We ran r²SCAN on BaCuO<sub>6</sub>Se<sub>2</sub> [Pmn2<sub>1</sub>, no. 31] and found that its volume per atom is 15.8 Å^3/atom. As measured, it has a volume of 15.73 Å³/atom (diffraction). When Li on Be's site in Cd4BeS5 [I-4] is calculated with HSE06, the (+1/−1) charge transition level above the VBM is 0.48 eV and the (+1/−1) charge transition level below the CBM is 2.12 eV. We ran r²SCAN with HSE06 band edges on an O vacancy in BiO<sub>6</sub>VZn<sub>2</sub> [P-1, no. 2] (site 2i at 0.44 0.62 0.19) and found that its PL band width W(300 K) for hole capture by the +1 state is 0.70 eV. When a P vacancy in LaP<sub>6</sub>Si<sub>2</sub> [Cmc2<sub>1</sub>, no. 36] (site 4a at 0 0.08 0.72, in the growth that favours it most) is calculated with r²SCAN with HSE06 band edges, the ΔE<sub>f</sub>(q = +1) with the Fermi energy at the VBM is 1.31 eV, the ΔE<sub>f</sub>(q = 0) with the Fermi energy at the VBM is 2.29 eV, the ΔE<sub>f</sub>(q = -1) with the Fermi energy at the VBM is 2.69 eV, the ΔE<sub>f</sub>(q = -2) with the Fermi energy at the VBM is 3.39 eV and the ΔE<sub>f</sub>(q = -3) with the Fermi energy at the VBM is 4.53 eV. We ran r²SCAN on a neutral Rh vacancy in Rh<sub>3</sub>Sn<sub>5</sub>Y<sub>2</sub> [Cmc2<sub>1</sub>, no. 36] (site 4a at 0 0.11 0.74, Rh-rich) and found that its E<sub>form</sub> is 1.62 eV. We ran r²SCAN+U on a (001)-oriented surface of Ba<sub>2</sub>ClF<sub>7</sub>Ni<sub>2</sub> [P2<sub>1</sub>/m, no. 11] (Cl termination above Ba, from the bulk band edges) and found that its EA is 1.94 eV. When N on O's site in ScAlTeO6 [P-31c] is calculated with DD-RSH-CAM, the (+3/+2) charge transition level above the VBM is 1.84 eV, the (+3/+2) charge transition level below the CBM is 5.31 eV, the (0/−1) charge transition level above the VBM is 4.22 eV and the (0/−1) charge transition level below the CBM is 2.94 eV. When migration of the Cu interstitial in boron nitride [P6<sub>3</sub>/mmc, no. 194] (hexagonal, singly positive) is calculated with HSE06 (remark: The lowest form's or the saddle's largest moves, in the smaller cell and then in HSE06, add up to over 0.8 Å, so HSE06's value is less sure), the energy barrier for migration within the (0 0 1) plane is 0.04 eV.